Computed values

[PET-OMat-S (machine-learned potential)] MgZnO2 (R-3m), -2% biaxial strain parallel to (0001): mean atomic volume = 9.6 Å3/atom
[PBEsol] NaNiSe2 (C2/c): mean atomic volume = 20.7 Å3/atom
[PET-OMat-S (machine-learned potential)] zinc-blende ZnO, +3% axial strain in the [111] direction: mean atomic volume = 12.6 Å3/atom; vs observed: unstrained ZnO (P63mc): volume = 11.90 Å³/atom (293 K, diffraction)
[PBEsol] MgGeO2 (Pmn2_1): mean atomic volume = 15.6 Å3/atom